DFT results

Crystal; Symmetry; System; observed; Functional; Remark; Calculated band gap [eV]
strontium lanthanum copper oxide (SrLaCuO₄); I4mm; (100) surface plane, film thickness 9.5 Å; -; LDA; -; 0.00
In₄SbAs₃; P-43m; -; -; HSE; -; 0.00
orthorhombic MgSiN₂; -; (100) surface plane, film thickness 10.6 Å; bulk MgSiN2 (Pna21): band gap = 5.6 eV (X-ray emission and absorption); PBE0@PBE; -; 4.16
TeMoO₆; P4mm; -; -; rSCAN; -; 0.45
In₂SeS; R3m; ultrathin sheet, number of layers: 4; -; LDA; -; 0.55
β-Ag₂Te; -; (001) surface plane, film thickness 15.5 Å; bulk Ag2Te (P21/c): band gap = 0.06 eV; RPBE; doubtful: so small a gap may close between the k-points; 0.02
face-centered cubic Th; -; -; band gap = 0 eV (a metal, no gap); WC; -; 0.00
zirconium titanium oxide (ZrTiO₄); I-4m2; (100) surface plane, film thickness 7.8 Å; bulk ZrTiO4 (alloy, Pbcn): band gap = 3.65 eV (diffuse reflectance at room temperature); HSEsol; -; 4.44